First-principles data

We ran PBE on orthorhombic CuBiSrSe3 [Cmcm, orthorhombic] and found that its V/N is 25.8 Å^3/atom.

When cubic ordered Ge0.5Si0.5O2 [F-43m, cubic] (lattice parameters set to HfSiO4 values) is calculated with PET-OMat-S (machine-learned potential), the min. optical phonon freq. at Γ (imag. as negative) is 154.6 cm-1.

We ran r²SCAN on rhombohedral Al7P3As2Sb2 [R3m, rhombohedral] ((0001) in-plane biaxial strain of -3%) and found that its strain perpendicular to the (0001) plane is 1.514 %.

When BaO [P4/nmm] is calculated with SevenNet-0 (machine-learned potential), the ΔE relative to the B1 phase is 154.8 meV/atom.

We ran r²SCAN on AlNbO4 [Pbcn] (-1.2% biaxial strain in the (001) plane) and found that its V/N is 9.9 Å^3/atom.

When orthorhombic SbGaS2Te [Imm2, orthorhombic] (P = 1 GPa) is calculated with r²SCAN, the V/N is 29.5 Å^3/atom.

When trigonal Bi2LaLi3 [P-3m1, trigonal] ((0001) in-plane biaxial strain of -1%) is calculated with r2SCAN0, the theoretical Eg^dir is 1.853 eV.

When a sheet of Pt4SeS7 (+0.5% biaxial strain in its plane) is calculated with PBE, the theoretical band-gap energy is 1.59 eV.

When Mg2Zn3O5 [Imm2] (+2% uniaxial strain along [100]) is calculated with rigid-ion Morse (force field), the strain energy per atom is 1.227 meV/atom and the uniaxial stress (tension positive) is 1.605 GPa.

We ran rev-vdW-DF2 on rhombohedral ZrGe5N8 [R-3m, rhombohedral] and found that its theoretical Eg^dir is 0.472 eV.

When tetragonal Sn2HfBa3O9 [P4/mmm, tetragonal] is calculated with SevenNet-0+D3(BJ) (machine-learned potential), the V/N is 14.5 Å^3/atom.

We ran r²SCAN on rhombohedral GaSc2YN4 [R-3m, rhombohedral] and found that its V/N is 11.7 Å^3/atom.

We ran PBE on a sheet of VSn3S8 (+3% biaxial strain in its plane) (remark: doubtful: the cells may be in different spin or electronic states, so their differences needn't come from the stated change) and found that its workfunction is 6.35 eV.

We ran r2SCAN+rVV10 on orthorhombic ordered Hf0.25Ti0.75Si2 [Amm2, orthorhombic] ((100) in-plane biaxial strain of -2%) and found that its near-Fermi-level density of states (DOS, window half-width ≈ 0.4 eV) is 0.238 states/eV per atom.

We ran PBE on tetragonal SnPb4Se5 [I4/mmm, tetragonal] ((001) in-plane biaxial strain of +2%) (remark: doubtful: the gap is so narrow that the bands may be inverted) and found that its directional harmonic mean hole mass ⟨1/mh*⟩⁻¹ is 0.140 m_e.

When trigonal In3B3P5As [P3m1, trigonal] is calculated with r²SCAN, the near-Fermi-level density of states (DOS, window half-width ≈ 0.4 eV) is 0.089 states/eV per atom.

We ran PBEsol on wurtzite HgTe (lattice parameters set to CdTe values) and found that its average nearest-neighbor distance is 2.812 angstrom and its average Hg-site bond length (4 nearest neighbors) is 2.813 angstrom.

When trigonal Sn3VS7Se [P3m1, trigonal] ((0001) in-plane biaxial strain of -2%) is calculated with LDA, the near-Fermi-level density of states (DOS, window half-width ≈ 0.4 eV) is 0.279 states/eV per atom, the spin polarization near EF is 65.95 % and the largest single-site spin moment (m_max) is 1.387 μ_B.

We ran LDA on PtPdSi2 [P21] and found that its near-Fermi-level density of states (DOS, window half-width ≈ 0.2 eV) is 0.257 states/eV per atom.

We ran PET-MAD-S 1.6 (machine-learned potential) on tetragonal GaBiPbTe4 [I-4m2, tetragonal] and found that its V/N is 34.7 Å^3/atom.

We ran r2SCAN+rVV10 on wurtzite InSb [P6_3mc, hexagonal] and found that its G_Hill is 21.83 GPa, its Young's modulus (Voigt–Reuss–Hill average) is 56.40 GPa, its c11 is 77.77 GPa, its c12 is 33.41 GPa, its c13 is 23.33 GPa and its c33 is 91.11 GPa. When InSb (F-43m) is measured, the shear modulus is 22.1 GPa (isotropic average of measured elastic constants). When InSb (zincblende, F-43m) is measured, the Young's modulus is 61.9 GPa (isotropic polycrystal average).

We ran PET-OMat-S (machine-learned potential) on hexagonal SnCu [P6_3/mmc, hexagonal] (lattice parameters set to AuSn values) and found that its K0 is 36 GPa.

When SrZnPF [P4/nmm] is calculated with GW (G₀W₀@PBE), the theoretical band-gap energy is 1.73 eV.

We ran B3LYP on tetragonal ordered Na0.5Li0.5Cl [P4/mmm, tetragonal] and found that its theoretical Eg^dir is 7.167 eV.

When tetragonal ordered ZnS0.5Te0.5 [P-4m2, tetragonal] ((110) in-plane biaxial strain of -2.25%) is calculated with LDA, the directional harmonic mean hole mass ⟨1/mh*⟩⁻¹ is 0.196 m_e.

We ran rigid-ion Morse (force field) on Ba2ZrTiO6 [Amm2] (+2% biaxial strain in the (100) plane) (remark: doubtful; without LO-TO splitting) and found that its top zone-centre optical mode is 764 cm-1.

We ran PBE+D3(BJ)-ATM on wurtzite GaN [P6_3mc, hexagonal] and found that its min. optical phonon freq. at Γ (imag. as negative) is 135.6 cm-1, its orientationally averaged electronic relative permittivity εr,∞ is 5.909 and its orientationally averaged refractive index in the long-wavelength limit is 2.431. As measured, it has an electronic permittivity of 5.35 (hexagonal, 298 K) and a refractive index of 2.35 (wurtzite, at 1000 nm).

We ran PBE+rVV10L on trigonal TaHf2S3Se3 [P3m1, trigonal] ((0001) in-plane biaxial strain of -1.2%) and found that its near-Fermi-level density of states (DOS, window half-width ≈ 0.2 eV) is 0.288 states/eV per atom.

When rock-salt VC [Fm-3m] is calculated with GFN1-xTB (tight binding), the G_Hill is 114.0 GPa, the Young's modulus (Voigt–Reuss–Hill average) is 290.3 GPa, the c11 is 404.6 GPa, the c12 is 117.2 GPa, the c44 is 97.66 GPa and the Voigt-Reuss-Hill Poisson ratio ν_VRH is 0.273. Experimentally, it has a shear modulus of 157 GPa (298 K), a Young's modulus of 430 GPa (polycrystal, ultrasonic) and a Poisson's ratio of 0.22 (298 K).

We ran HSE03 on CuPt-ordered GaAlAs2 [R3m] and found that its theoretical Eg^dir is 1.701 eV.

When trigonal Mo3NbC2N2 [P3m1, trigonal] is calculated with MACE-MPA-0 (machine-learned potential), the V/N is 10.5 Å^3/atom.

We ran PBE on trigonal GaIn2SbAs2 [P3m1, trigonal] (remark: without LO-TO splitting) and found that its top zone-centre optical mode is 232 cm-1.